| crystal | space group | system | method | remark | result | experiment |
|---|---|---|---|---|---|---|
| AuGaSe2 | P4_2/m, No. 84 | (101) surface, 4.4 Å slab | DFT (PBEsol) | - | ionisation energy 5.42 eV | - |
| cubic Laves phase LaAl2 | Fd-3m | Pb substituting for Al, 1 in 32 | r2SCAN meta-GGA | - | electronic DOS in a window of about ±0.4 eV centered on the Fermi energy 0.511 states/eV per atom | - |
| Hf6GaBi2 | P-62m, No. 189 | neutral Hf vacancy (V_Hf) (12-fold site), 27-atom supercell, referenced to the pure elements | r2SCAN meta-GGA | - | defect formation energy 2.09 eV | - |
| SrO | P6_3/mmc, No. 194 | (10-11) surface, 9.0 Å slab | DFT (PBEsol) | - | γ_surf 0.99 J/m2 | - |
| RbKCuAuCl2Br4 | I-4m2, No. 119 | - | r2SCAN meta-GGA | - | V/N 29.7 Å^3/atom | - |
| MgTe | R-3m, No. 166 | nanosheet, 1 monolayer | HSEsol | - | computed lowest direct bandgap 3.806 eV | bulk MgTe (F-43m): band gap = 3.5 eV (quoted in the Experimental column of Table 1) |
| PdPbF6 | R-3m | Cr substituting for Pd, 1 in 4 | r2SCAN50 | doubtful | computed largest eigenvalue gap in the neighborhood of the Fermi level 4.876 eV | - |
| La5Rh2Ge | Fmmm, No. 69 | neutral Ge antisite on the Rh site (Ge_Rh), 32-atom supercell, referenced to the pure elements | DFT (PBEsol) | - | defect formation energy -0.40 eV | - |